Ta2O5 (Pnma) (with the lattice vectors of V2O5) was studied in LC-ωPBE, where its calculated minimum direct band gap equals 10.46 eV and its median photon energy of the optical transitions equals 16.21 eV. In the lab, unstrained Ta2O5 (Amm2) shows a band gap of 4.0 eV (powder, diffuse reflectance).
stannite ZnCu2GeS4 (+3% [001] uniaxial strain) was studied in DFT-LDA, where its calculated minimum direct band gap equals 0.409 eV. As measured, unstrained ZnCu2GeS4 (stannite, I-42m) has a band gap of 2.25 eV (300 K, direct).
Ge3O4 (Pbam) (+3.38% shear strain between [100] and [010]) was studied in N12, where its calculated minimum direct band gap equals 1.805 eV.
Within GW (G0W0@HSE06), CsNa2TaSe3O (Cm) (at 1 GPa) is found to have a calculated minimum direct band gap of 4.690 eV.
Within HSE06 hybrid DFT, NaNCO (R3m) is found to have a calculated minimum direct band gap of 6.059 eV.
Within DD-r²SCANH, CO2 (Pbcn) is found to have a calculated minimum direct band gap of 11.87 eV.
Within DFT-LDA, C12H4F4Cl2Se2 (P-1) (-1.5% [010] uniaxial strain) is found to have a calculated minimum direct band gap of 1.484 eV.
HgCu2SiSeTe3 (Cm) (under biaxial strain of +3% in the (100) plane, other dimensions fixed) was studied in HSE06 hybrid DFT, where its calculated minimum direct band gap equals 0.554 eV.
Cd5S2Se3 (I4/mmm) (-1.2% [001] uniaxial strain) was studied in r2SCAN meta-GGA (remark: doubtful: the gap is so narrow that the bands may be crossed or inverted), where its calculated minimum direct band gap equals 0.983 eV.
Within r2SCAN meta-GGA, cubic Hf3N4 (I-43d) is found to have a calculated minimum direct band gap of 1.355 eV. In experiments on it, the band gap is 1.8 eV (at an unstated temperature, by x-ray absorption and emission).
Within r2SCAN meta-GGA, stillwellite-type PbBPO5 (under biaxial strain of +2.4% in the (10-10) plane, other dimensions fixed) is found to have a calculated minimum direct band gap of 4.845 eV.
C4H2N2O4 (P21/c) (at 1.5 GPa) was studied in HSE06+D3(BJ), where its calculated minimum direct band gap equals 3.767 eV.